DFT results

formula & space group & system & method & remark & result & experiment \\
\hline
AcHgIO6 & P312 & +2% (10-10) biaxial strain & DFT (PBEsol) & without LO-TO splitting & highest zone-center phonon frequency 676 cm⁻¹ & - \\
In4SeS3 & Cm & -1% biaxial strain in the (100) plane & r²SCAN50 & - & theoretical smallest direct gap 3.918 eV & - \\
C3PbSi & R-3m & - & r²SCAN-L & doubtful: it includes the strain energy of another functional's geometry & formation energy 0.93 eV per atom & - \\
Nb2O8SiSr & C2/m & - & HSE12s & - & transverse speed of sound in a polycrystal 2.964 km/s; elastic Debye temperature 403.4 K & - \\
Ag2LaSe4Y & P2/m & cell parameters taken from Na2LaYSe4 & r²SCAN+D3(BJ) & - & mean electronic relative permittivity 7.305; long-wavelength refractive index (mean over directions) 2.703 & - \\
Hf2N3Y & P-3m1 & uniaxially strained by +1% along [0001] & SevenNet-0 (machine-learned potential) & - & energy relative to the unstrained cell 0.842 meV/atom; uniaxial stress, positive in tension 2.183 GPa & - \\
B2Mn2Rh & Cmmm & +1.5% shear deformation between [010] and [001] & r²SCAN-L & - & net magnetic moment 1.22 μB per atom & - \\
Li3H2F & P-3m1 & - & PET-MAD-S 1.6 (machine-learned potential) & - & lowest optical phonon at the zone centre (negative if imaginary) 202.5 cm⁻¹ & - \\
BGa2InP4 & R3m & - & GFN1-xTB (tight binding) & - & volume 20.7 Å³ per atom & - \\
Cs4Na4PoTe3 & I4mm & - & SCAN+rVV10 & doubtful: it includes the strain energy of another functional's geometry & energy of mixing from CsNaPo and CsNaTe in the P4/nmm structure 0.781 meV/atom & - \\
Mo3NbV2 & C2/m & - & hybrid DFT (HSE06) & without LO-TO splitting & highest zone-center phonon frequency 279 cm⁻¹ & - \\
Cu2NiPt & Pmmm & cell parameters taken from Ru2PtNi & DFT (r2SCAN) & - & net magnetic moment 0.23 μB per atom & - \\
gamma-CuBr & F-43m & at 1.5 GPa & MACE-MPA-0+D3(BJ) (machine-learned potential) & - & volume 21.7 Å³ per atom & CuBr (F-43m) at ambient pressure: volume 23.03 Å³/atom (diffraction) \\
GaNaO2 & R-3m & +3% (0001) biaxial strain & PET-OMat-S (machine-learned potential) & - & lowest optical phonon at the zone centre (negative if imaginary) 150.8 cm⁻¹ & - \\
CuO3Sr2 & Immm & -1% (010) biaxial strain & optB88-vdW & - & theoretical band gap 0.00 eV & unstrained CuO3Sr2 (Immm): optical gap 1.5 eV (roughly, the absorption edge, at an unstated temperature) \\
Ge2SSe3Sn2 & R3m & uniaxially strained by -1.5% along [11-20] & hybrid DFT (HSE06) & - & volume 24.9 Å³ per atom & - \\
AsCl6Li2Tl & R-3 & - & MACE-MPA-0 (machine-learned potential) & - & volume 28.0 Å³ per atom & - \\
Al2As5GaIn2 & I-4m2 & - & DFT (PBEsol) & - & elastic constant C13 49.32 GPa; elastic constant C33 93.96 GPa; elastic constant C44 43.84 GPa; Poisson's ratio (Hill average) 0.276; Vickers hardness (empirical estimate) 5.115 GPa; longitudinal speed of sound in a polycrystal 4.749 km/s & - \\
CdPPt5 & P4/mmm & - & HSE12 & - & density of states within about 0.2 eV of the Fermi level 0.272 states/eV per atom & - \\
BaMgSe4Ti & P4/nbm & - & DFT (r2SCAN) & - & static dielectric constant 7.5 & - \\
ScZn2Al & P4/mmm & on the lattice of ScZn2Ga & DFT (r2SCAN) & - & resistivity at 300 K 14.0 μΩ cm & - \\
Hg2Zn3Se5 & R3m & - & DFT (r2SCAN) & - & lowest optical phonon at the zone centre (negative if imaginary) 16.12 cm⁻¹ & - \\
CoO4P & C2/m & - & rVV10 & - & theoretical band gap 1.18 eV & - \\
BrF5 & Cmc21 & - & HSE06+D3(BJ) & without LO-TO splitting & highest zone-center phonon frequency 713 cm⁻¹ & - \\